trigonal AgAu2In2 [P3m1], P = 4 GPa; PBE+D3(BJ); a: 3.007 Å; c: 24.60 Å; crystal density: 12.61 g/cc; average nearest-neighbor distance: 2.916 Å; minimum distance from Au to its nearest neighbors: 2.827 Å; maximum distance from Au to its first-shell neighbors: 3.017 Å
orthorhombic C2VW [Pmm2]; PBEsol; calculated band-gap energy: 0.0 eV
Pb6S3SeTe2 [C2/m], -1% biaxial strain in the (100) plane; PBE (remark: doubtful); harmonic average of the effective mass of holes over crystal directions: 0.134 m0
monoclinic Cr2Cs4S5 [Cm]; optB88-vdW; largest local magnetic moment (spin contribution): 2.750 μ_B
monoclinic ordered Sn0.5Si2.5Ge2C [Cm]; PET-MAD-S 1.6 (machine-learned potential); atomic volume: 18 Å³ per atom
WMoCo6 [P-6m2], -2% uniaxial strain along [0001]; EAM (force field); atomic volume: 12 Å³ per atom
Ag3Bi [Pm-3m]; optB88-vdW (remark: doubtful: it includes the strain energy of another functional's geometry); E_form: 0.1 eV per atom
monoclinic ordered Sc2Se1.5Te1.5 [P2/m]; PBE+D3(BJ); E_form: -1.4 eV per atom
Al5PAs2Sb2 [Cm]; PBE (remark: without LO-TO splitting); top zone-centre optical mode: 398 cm-1
hexagonal GePd [P6_3/mmc]; vdW-DF-C09 (remark: doubtful: it relaxed to a cell whose proportions differ from the given one's by over 8%); softest optical mode frequency at q = 0 (negative if unstable): 94.06 cm-1
orthorhombic B4CdGe [Pmmm]; PET-MAD-S 1.6 (machine-learned potential); softest optical mode frequency at q = 0 (negative if unstable): -106.3 cm-1
hcp Fe [P6_3/mmc], under uniaxial strain of +1.5% in the [11-20] direction; PET-OMAD-S (machine-learned potential); atomic volume: 10 Å³ per atom [experiment: unstrained Fe (Im-3m): volume 11.64 Å³/atom (10 K, diffraction)]
CdCl2, 2D sheet; HSE06; electron affinity (EA): 3.5 eV
rhombohedral AlB6Fe3O15 [R3]; r2SCAN; largest local magnetic moment (spin contribution): 4.180 μ_B
rhombohedral Cd2IP [R3m], ε = +3% along [1-100], all other strain components zero; PET-OMat-S (machine-learned potential); E(ε) − E(0): 5.085 meV per atom; longitudinal stress in uniaxial tension (+) or compression (−): 1.575 GPa
PdPt3Ge2Si2 [Pm], +2.4% biaxial strain in the (001) plane, other dimensions held; PBE; near-Fermi-level density of states (DOS, window half-width ≈ 0.2 eV): 0.273 states/eV per atom; E(ε) − E(0): 17.01 meV per atom; average in-plane normal stress (+ tensile, − compressive): 6.768 GPa
tetragonal AlCuS2 [I-42d], keeping the CuAlSe2 lattice; PBEsol; harmonic average of the effective mass of holes over crystal directions: 0.648 m0 [experiment: unstrained AlCuS2 (I-42d): hole mass 1.1 m_e (single crystal, heavy holes, topmost valence band V1, from exciton translation mass 1.0-1.3, exciton reflectivity analysis)]
monoclinic ordered Zr0.25Ti0.75O2 [Cm], under biaxial strain of +0.8% in the (100) plane; PBE; a: 12.47 Å; lattice parameter b: 3.853 Å; c: 6.797 Å; crystal density: 3.861 g/cc; average nearest-neighbor distance: 1.888 Å; minimum distance from O to its nearest neighbors: 1.775 Å
CrTaO4 [I41md], spins ferromagnetic; PBEsol; atomic volume: 11 Å³ per atom
HfS4Sn, 2D sheet, uniaxial strain εxx = +4.5%, x ∥ shortest lattice vector; PBEsol; ionisation energy: 6.6 eV
RuCoIr2Si8 [P2/m]; PET-OMat-S (machine-learned potential); atomic volume: 15 Å³ per atom
In2GaSb3 [Imm2], +3.6% uniaxial strain along [100], other dimensions held; PET-OMat-S (machine-learned potential); E(ε) − E(0): 8.909 meV per atom; longitudinal stress in uniaxial tension (+) or compression (−): 2.283 GPa
tetragonal SeSn [P4_2/mmc], keeping the PtSe lattice; r²SCAN+rVV10; ⟨vF⟩: 6.611 10⁵ m/s
zincblende CGe [F-43m]; GW (G0W0@LDA); calculated smallest direct gap: 4.316 eV